Simulation summary

Formula	Symmetry	Case	experiment	Functional	Remark	Calculated band gap [eV]
AuRhGeS4	Imma	-	-	r2SCAN meta-GGA	-	0.72
rhombohedral ScIn₃S₆ (scandium indium sulfide)	R-3	-	-	HSE12s	-	2.28
tetragonal Y₂SeO₆	I-42m	-1% biaxial strain in the (110) plane	-	HSE06 hybrid DFT	-	5.50
Sb2O3	Pmmn	-	Sb2O3 (phase not stated): band gap = 4.2 eV	HSE06@PBE	-	2.05
hexagonal HfNi₆Ge₆ (hafnium nickel germanide)	P6/mmm	+1.5% biaxial strain in the (0001) plane	-	HSE12s+SOC	-	0.00
tetragonal ordered Mg₀.₄Cd₀.₂Zn₀.₄Se	I-4m2	+3.6% uniaxial strain along [100]	-	HSE06 hybrid DFT	-	2.45
tetragonal Zr-Zn-Al compound Zr₅Zn₄Al	P4/mmm	-	-	WC	doubtful: it relaxed to a cell whose proportions differ from the given one's by over 8%	0.00
rhombohedral gallium(II) sulfide	R-3m	at 4 GPa	GaS (3-layer polytype, R-3m): band gap = 2.55 eV (film, room-temperature photoluminescence)	mBEEF	-	1.86
monoclinic CrPTe₃	C2/m	+2% biaxial strain in the (001) plane	-	HSE06 hybrid DFT	-	0.00
trigonal Mn-Fe-Pd compound Mn₃Fe₂Pd	P3m1	on the lattice of Mn3Fe2Ni	-	HSE06 hybrid DFT	-	0.00
trigonal Zn₃Mg₃S₂Se₄	P3m1	-	-	WC	-	1.85
monoclinic C₁₀H₈N₆	P2₁/c	+1.12% shear strain between [100] and [010]	-	r²SCAN+D3(BJ)	-	3.14